LiZnPTe$_2$Se$_2$ (C2); PBEsol; average distance between Te and its 3 nearest neighbours 2.620 Å; average distance between Se and its 3 nearest neighbours 2.410 Å
MnFeB$_8$ (110) surface (P2/m), 7.5 Å film; r²SCAN; theoretical E$_{gap}$ 0.00 eV
TaNbC2 (P-6m2), (11-20) surface, 6.0 Å film; PBEsol; surface energy per unit area 2.74 J/m²
CoNiSi$_4$ (Pmmn); PBE; ΔH$_f$ -0.45 eV/atom
CdZnO2 (Pmc21), (010) surface, 6.0 Å film; LDA; theoretical E$_{gap}$ 1.05 eV
ZnIn2 (I4/mcm), (101) surface, 4.2 Å film; PBEsol; surface energy per unit area 0.63 J/m²
ordered PbTe$_{0.5}$S$_{0.5}$ (11$\bar{2}$0) surface (R$\bar{3}$m), 4.4 Å film; PBEsol; theoretical E$_{gap}$ 1.47 eV
ordered Zr$_{0.5}$Ti$_{0.5}$O$_2$ (001) surface (I4$_1$/a), 7.8 Å film; PBEsol; theoretical minimum direct band gap 3.233 eV [measured: bulk Zr0.5Ti0.5O2 (alloy, Pbcn): band gap 3.65 eV (diffuse reflectance at room temperature)]
TaGe$_2$ (0001) surface (P6$_2$22), 6.7 Å film; PBE; D(E) averaged from about 0.2 eV below to about 0.2 eV above E$_F$ 0.943 states/eV per atom
Sb, film with its surfaces parallel to the (0001) planes, about 7 Å thick, with As for the outermost Sb; LDA+SOC; D(E) averaged from about 0.2 eV below to about 0.2 eV above E$_F$ 0.182 states/eV per atom
Ga$_4$PAsSb$_2$ (010) surface (Cm), 4.1 Å film; rSCAN; electron affinity (EA) 3.78 eV
Cs$_3$La$_3$Si$_2$I$_4$ (Cc); HSE06; theoretical largest energy gap near the Fermi level 1.028 eV; theoretical ε(lowest unoccupied) − ε(highest occupied) 1.028 eV
Ba$_2$SnPbTi$_4$O$_{12}$ (Amm2); PBE; crystallographic density D$_x$ 5.661 g/cm³; mean nearest-neighbor separation 2.010 Å; unit-cell parameter a 7.725 Å; cell parameter along the b axis 7.708 Å; c 9.695 Å; average distance between Pb and its 4 nearest neighbours 2.514 Å
AgCoGaO$_3$ (Pmn2$_1$); HSE06; highest spin moment of any atom 2.502 μB
BaSr$_3$Sn$_4$O$_8$ (P1); SevenNet-l3i5+D3(BJ) (machine-learned potential); bulk modulus 47 GPa
ordered Ga$_{0.75}$Al$_{0.25}$P (P$\bar{4}$m2), Si$_\text{P}$ (next to 4 Ga), 1 in 16; PBE+D3(BJ); substitution energy 1.84 eV
3C-SiC (F-43m), (110) surface, 13.9 Å film, hydrogen-capped; HSE06@PBE; electron affinity (EA) 3.07 eV
Mg2SnS3 (P-3m1), (10-10) surface, 6.6 Å film; HSE06@PBE; theoretical E$_{gap}$ 2.97 eV
MnCo2 (P-3m1), (0001) surface, 11.8 Å film; PBEsol (remark: doubtful: it includes the strain energy of another functional's geometry); surface energy per unit area 2.60 J/m²
Li$_4$CaB$_2$O$_6$ (Pnnm); MACE-MPA-0+D3(BJ) (machine-learned potential); ΔH$_f$ -2.66 eV/atom
Au$_2$In$_3$Sn (R3m); PBEsol; unit-cell parameter a 4.639 Å; c 22.85 Å; crystallographic density D$_x$ 10.03 g/cm³; mean nearest-neighbor separation 2.832 Å; minimum interatomic distance 2.819 Å
Fe3NiP2 (Pmn21), (100) surface, 7.0 Å film; r²SCAN; net spin moment 1.10 μB per atom
TiMoN$_2$ (C2/m), V$_\text{N}^{0}$ (next to 4 Mo and 2 Ti), 32-atom cell; PBEsol; mean outward NN displacement Δr around the defect 0.053 Å; maximum host-atom displacement 0.070 Å
ordered Al$_{0.75}$Ga$_{0.25}$As (P$\bar{4}$3m); GFN1-xTB (tight binding); v$_t$ (polycrystal) 2.592 km s⁻¹; elastic-constant Debye temperature T$_D$ 306.9 K